Computed values

Calculations on orthorhombic ordered Zn0.25Hg0.75Se [Amm2] with DFT-HSE06 yield an atomic volume of 29.2 Å^3/atom. With DFT-HSE06, we obtain for rhombohedral Sr2NiCu [R3m] (keeping the Sr2AuCu lattice) (remark: doubtful) a mean carrier speed at the Fermi energy of 4.463 10⁵ m/s. Calculations on orthorhombic ordered InGaGeTe0.5Se2.5 [Amm2] with DFT-PBEsol (remark: doubtful: the cell and its end members may not have kept one structure) yield a mixing enthalpy with respect to I4mm InGeGaTe3 and I4mm InGeGaSe3 of -3.321 meV atom⁻¹. Calculations on monoclinic ordered In1.5Al0.5NSb [Pm] with DFT-PBEsol yield a DOS near EF (about ±0.4 eV) of 0.263 states/eV per atom and a highest phonon frequency at q = 0 for the cell used in the calculation of 702.5 cm^-1. Calculations on tetragonal Nb2S [P4/nmm] (+3% strain along [110], no Poisson relaxation) with r2SCAN+D3(BJ) (remark: without LO-TO splitting) yield a maximum zone-center phonon frequency (no LO-TO splitting) of 319 cm^-1. With DFT-HSE06, we obtain for Al5P2As2Bi [R3m] an atomic volume of 23.5 Å^3/atom. Calculations on La2ZnNiO6 [R-3] with DD-r2SCANH yield a calculated band-gap energy of 2.31 eV. With GW (G0W0@HSE06), we obtain for orthorhombic Pb4SnS3Se2 [Imm2] (-1% equibiaxial strain in (100)) a calculated band-gap energy of 0.29 eV. With DFT-HSE06, we obtain for trigonal ordered K1.5Na0.5Mo0.5W0.5O4 [P3m1] (remark: without LO-TO splitting) a maximum zone-center phonon frequency (no LO-TO splitting) of 978 cm^-1. With DFT-PBEsol, we obtain for trigonal BaVAsO6 [P312] an average electron effective mass of 0.97 m0. With DFT-r2SCAN, we obtain for orthorhombic cadmium selenate [Pmn2_1] (remark: without LO-TO splitting) a maximum zone-center phonon frequency (no LO-TO splitting) of 896 cm^-1. With DFT-PBEsol, we obtain for orthorhombic ordered In0.5Al0.5As0.5P0.5 [Pmmn] (remark: doubtful: the cells may differ in a second way, such as a distortion that only some of them made, so their differences needn't come from the stated change) an E_f of -0.15 eV per atom. Measurements on unstrained SiC (4-layer polytype, P63mc) find an electron mobility of 900 cm²/(V s) (300 K, handbook's upper value for pure samples). Calculations on SiC [P42/mnm] (+1.6% biaxial strain in the (001) plane) with PBEsol on HSE06 bands+SOC yield a one-third of the trace of the electron mobility tensor at 300 K of 1444 cm²/(V s) and a μn (∥ strain plane, avg., 300 K) of 1599 cm²/(V s). Calculations on rhombohedral AuCrS2 [R-3m] with PBEsol+SOC yield a total magnetic moment per atom of 0.00 Bohr magnetons per atom. With DFT-HSE06, we obtain for Cu2Ga [P-3m1] a wavenumber of the lowest-lying optical phonon at the Brillouin zone centre (negative if imaginary) of 65.20 cm^-1. Calculations on tetragonal Ti4PtCu [P4/mmm] (keeping the Ti4PtAg lattice) with DFT-PBEsol yield a wavenumber of the lowest-lying optical phonon at the Brillouin zone centre (negative if imaginary) of 78.18 cm^-1. Calculations on monoclinic VBiO5 [C2/c] (+1.5% equibiaxial strain in (001)) with DFT (LDA) yield a strain energy per atom of 1.478 meV atom⁻¹ and a mean in-plane stress σ∥ (positive = tensile) of 1.044 GPa. With r2SCAN+D3(BJ), we obtain for TiPt2Se5Te [Cm] an atomic volume of 23.2 Å^3/atom. With HSE03, we obtain for Y3GaSe2 [Immm] (remark: without LO-TO splitting) a maximum zone-center phonon frequency (no LO-TO splitting) of 208 cm^-1. With DFT-PBEsol, we obtain for trigonal NiPt3Cu8 [P-3m1] (remark: without LO-TO splitting) a maximum zone-center phonon frequency (no LO-TO splitting) of 256 cm^-1. With DFT-PBEsol, we obtain for orthorhombic BiGaO3 [Pcca] an E_f of -1.59 eV per atom. With DFT-PBEsol, we obtain for Al2PAs [R3m] an average electron effective mass of 0.31 m0. Calculations on orthorhombic ordered BaS0.2Se0.8 [Immm] with AM05 (remark: doubtful) yield an average electron effective mass of 0.43 m0. With DFT (LDA), we obtain for monoclinic ordered Hf0.75Zr0.25O2 [P2/m] an average electron effective mass of 0.86 m0. Measurements on unstrained SnO2 (rutile (cassiterite), P42/mnm) find a highest zone-centre phonon of 773 cm⁻¹ (Raman). Calculations on rutile SnO2 [P42/mnm] (-3% uniaxial strain along [110]) with DFT-PBEsol (remark: without LO-TO splitting) yield a maximum zone-center phonon frequency (no LO-TO splitting) of 770 cm^-1. With MACE-MPA-0 (machine-learned potential), we obtain for cubic GdRu2 [Fd-3m] (remark: not the ground state) an atomic volume of 18.1 Å^3/atom. Calculations on tetragonal TiAlC2 [P4/mmm] with SevenNet-0 (machine-learned potential) yield a wavenumber of the lowest-lying optical phonon at the Brillouin zone centre (negative if imaginary) of 221.4 cm^-1. With DFT-PBEsol, we obtain for tetragonal CaAgYZn [P4mm] an atomic volume of 23.1 Å^3/atom. Calculations on hexagonal CsYS2 [P6_3/mmc] with PET-OMat-S (machine-learned potential) yield an atomic volume of 29.3 Å^3/atom. With DFT-HSE06, we obtain for orthorhombic WNbFe [Imma] (remark: doubtful) a wavenumber of the lowest-lying optical phonon at the Brillouin zone centre (negative if imaginary) of 90.16 cm^-1. With DFT-PBEsol, we obtain for orthorhombic ordered Al0.25In0.25Ga0.5OF [Amm2] a Hill-averaged shear modulus GH of 49.27 GPa, an isotropic Young's modulus in the Voigt–Reuss–Hill (VRH) scheme of 130.3 GPa, a highest phonon frequency at q = 0 for the cell used in the calculation of 738.7 cm^-1, a mixing enthalpy with respect to P3m1 AlGa3O4F4 and P3m1 AlIn3O4F4 of 26.40 meV atom⁻¹, a Voigt-Reuss-Hill Poisson ratio ν_VRH of 0.322 and a longitudinal acoustic velocity (polycrystalline average) of 6.243 km/s. With AM05, we obtain for hexagonal MgZnGa [P6_3/mmc] a DOS near EF (about ±0.2 eV) of 0.310 states/eV per atom.